- Ru2GeSi [P21], +1.2% biaxial strain in the (010) plane: GGA-PBEsol volume 14 Å³/atom
- N [C2/m], at 1.5 GPa: rev-vdW-DF2 electron effective mass 1.64 m_e
- Bi2CaO8Sn [Cmmm]: GGA-PBEsol volume 14 Å³/atom
- manganese disulphide [P-3m1]: LDA+SOC calculated band gap 0.0 eV [experiment: MnS2 (Pa-3): band gap 2.0 eV (approximate value quoted from Zhou et al.)]
- InAl5As3P3 [P3m1], -2.25% uniaxial strain along [11-20]: HSE calculated smallest direct gap 1.907 eV, hole mass (harmonic mean over directions) 0.310 m_e, energy relative to the unstrained cell 4.359 meV/atom, uniaxial stress, positive in tension -2.774 GPa
- ordered CdS0.75Se0.25 [Pmc21]: HSE volume 26 Å³/atom
- CoTa7 [Pm-3]: r²SCAN bulk modulus 210 GPa
- FeO4Y2 [I4/mmm], under an applied pressure of 2 GPa: r²SCAN (remark: doubtful: the k-mesh, or the interpolation on it, may be too coarse) density of states within about 0.2 eV of the Fermi level 0.241 states/eV per atom, spin polarisation near the Fermi level -51.41 %, largest spin moment on one atom 3.078 μB
- HgS2Sn [P-3m1]: r²SCAN volume 27 Å³/atom
- tungsten hemiboride [I4/mcm], under an applied pressure of 6 GPa: r²SCAN lattice constant a 5.528 Å, lattice constant c 4.735 Å, density 17.37 g/cm³, mean distance to the nearest neighbour 2.369 Å, shortest distance from W to its first shell of neighbours 2.369 Å, longest distance from W to its first shell of neighbours 3.022 Å [experiment: W2B (tetragonal, I4/mcm) at ambient pressure: a = 5.564 Å, density 17.09 g/cm³ (theoretical density)]
- layered lithium niobite, uniaxially strained by +3% along [1-100]: PET-OMAD-S (machine-learned potential) energy relative to the unstrained cell 10.00 meV/atom, uniaxial stress, positive in tension 10.88 GPa
- Cl3CsGa [Pm-3m], initial structure: P1: SevenNet-0 (machine-learned potential) shear modulus (Hill average) 13.72 GPa, Young's modulus (Hill average) 35.20 GPa, elastic constant C11 44.20 GPa, elastic constant C12 18.42 GPa, elastic constant C44 14.30 GPa, energy relative to the Pm-3m structure 0.00 meV/atom